Computed values

- tetragonal Sc-W-Ru compound Sc₃WRu₄ (space group P4/mmm): DFT-PBEsol elastic modulus C33 305.8 GPa, elastic modulus C44 77.38 GPa, Poisson's ratio (Hill) 0.301, longitudinal sound velocity vl (polycrystalline) 5.533 km/s, aggregate shear-wave velocity VS 2.954 km/s, Debye temperature from elastic constants 393.6 K
- monoclinic Ga₄AlP₃NSb (space group Cm): DFT-r2SCAN V/N 19.5 Å³/atom
- wurtzite CdSe, ε_biax = -1.5% in the (0001) plane: PET-OMat-S (machine-learned potential) V/N 29.4 Å³/atom; vs expt.: unstrained CdSe (P63mc): volume 28.05 Å³/atom (diffraction)
- tetragonal TiNiSi₂ (titanium nickel silicide) (space group P4/nmm): DFT-r2SCAN bulk modulus 141 GPa
- rhombohedral ZrTeHBr (space group R3m): HSE06+D3 (remark: without LO-TO splitting) highest Γ-point phonon frequency 1111 cm-1
- cubic Sr₂LuAsO₆ (space group Fm3̄m): DFT-HSE06 calculated energy band gap 5.55 eV
- orthorhombic Hg₃STe₂ (space group Imm2): PET-MAD-S 1.6 (machine-learned potential) (remark: without LO-TO splitting) highest Γ-point phonon frequency 237 cm-1
- rhombohedral Rb₅CuSbAs (space group R3m): PET-MAD-S 1.6 (machine-learned potential) shear modulus (VRH average) 7.77 GPa, Hill-averaged Young's modulus 20.19 GPa, elastic modulus C11 31.22 GPa, elastic modulus C12 14.01 GPa, elastic modulus C13 5.24 GPa, elastic modulus C33 39.76 GPa
- Mg3ZnO4 (space group Cmmm), at 2 GPa: DD-r2SCANH calculated minimum direct band gap 6.998 eV
- orthorhombic W-Ta compound W₃Ta (space group Pmm2): DFT (LDA) (remark: doubtful: it includes the strain energy of another functional's geometry) formation energy per atom 0.11 eV per atom
- Al4P2AsSb (space group I-42m): PET-OMAD-S (machine-learned potential) bulk modulus 69 GPa
- tetragonal Cs₂PdH₂ (cesium palladium hydride) (space group I4/mmm): evGW@r2SCAN calculated energy band gap 2.77 eV
- Mo2PtCu (space group Pmm2): HSE12s calculated energy band gap 0.00 eV
- tetragonal Sr-Mg-Bi compound SrMg₂Bi₂ (space group I4/mmm), ε_biax = -1% in the (001) plane: PBEsol+D3 V/N 29.5 Å³/atom
- monoclinic WMoSiGe₃ (space group Cm): HSEsol Debye temperature from elastic constants 572.5 K
- trigonal Cd₂MnCl₆ (cadmium manganese chloride) (space group P3̄1m): optPBE-vdW (remark: doubtful) harmonic mean of the directional hole effective masses 2.011 m_0
- orthorhombic CsMgAuS₂ (cesium magnesium gold sulfide) (space group Cmme): DFT-PBEsol (remark: doubtful) harmonic mean of the directional hole effective masses 0.437 m_0
- tetragonal Y₈Si₅C (space group I4̄): r2SCAN+SOC V/N 23.3 Å³/atom
- Li2GeMoN4 (space group I-4): DFT-PBEsol shear modulus (VRH average) 52.08 GPa, Hill-averaged Young's modulus 130.3 GPa, elastic modulus C11 129.3 GPa, elastic modulus C12 43.61 GPa, elastic modulus C13 74.98 GPa
- rhombohedral NaLi₄NBr₂ (space group R3̄m): DFT-r2SCAN electron effective mass 0.34 m_0
- trigonal NaLiZnSe₂ (sodium lithium zinc selenide) (space group P3m1): MACE-MPA-0 (machine-learned potential) (remark: without LO-TO splitting) highest Γ-point phonon frequency 375 cm-1
- graphite (C) (space group P6₃/mmc), [11̄00] axis strained uniaxially by +1%: r2SCAN+rVV10 (remark: without LO-TO splitting) highest Γ-point phonon frequency 1598 cm-1; vs expt.: unstrained C (graphite, P63/mmc): highest zone-centre phonon 1588 cm⁻¹ (E2u intralayer mode, IR active, infrared reflectance)
- tetragonal CdAc₂O₄ (cadmium actinium oxide) (space group I4/mmm): N12 (remark: doubtful) electron effective mass 0.55 m_0
- monoclinic Mg₂MoWSe₈ (magnesium molybdenum tungsten selenide) (space group C2): rVV10 highest Gamma-point phonon wavenumber of the calculated cell 310.3 cm-1
- tetragonal V₄NbC₄ (vanadium niobium carbide) (space group I4/m): DFT-PBEsol elastic modulus C33 525.0 GPa, elastic modulus C44 132.6 GPa, Poisson's ratio (Hill) 0.253, longitudinal sound velocity vl (polycrystalline) 8.429 km/s, aggregate shear-wave velocity VS 4.846 km/s, Debye temperature from elastic constants 741.3 K
- tetragonal La-Ni-Zn compound LaNi₄Zn₂ (space group I4/mmm): rMS-RPBEl (remark: doubtful: it includes the strain energy of another functional's geometry) formation energy per atom -0.21 eV per atom
- orthorhombic Sn₂GeSi₅ (space group Cmm2): DFT-PBEsol (remark: doubtful: the gap is so narrow that the bands may be crossed or inverted) calculated energy band gap 0.14 eV
- rhombohedral PbSc₂RuO₆ (lead scandium ruthenium oxide) (space group R3): r2SCAN+rVV10 average DOS within approximately ±0.2 eV of the Fermi level 0.146 states/eV per atom, spin polarisation near the Fermi level -100 %, largest local spin magnetic moment μ_spin 1.268 μB
- rhombohedral Au (space group R3̄m): HISS+SOC (remark: doubtful: it includes the strain energy of another functional's geometry) E − E_fcc 21.24 meV per atom
- trigonal V₂TiSiC₄ (space group P3m1): DFT-HSE06 formation energy per atom -0.07 eV per atom
- triclinic As₂SO (space group P1̄): DFT (LDA) (remark: doubtful: it includes the strain energy of another functional's geometry) formation energy per atom -0.41 eV per atom
- hexagonal Sc₂GeTe (space group P6₃/mmc): PET-OMat-S (machine-learned potential) formation energy per atom -1.05 eV per atom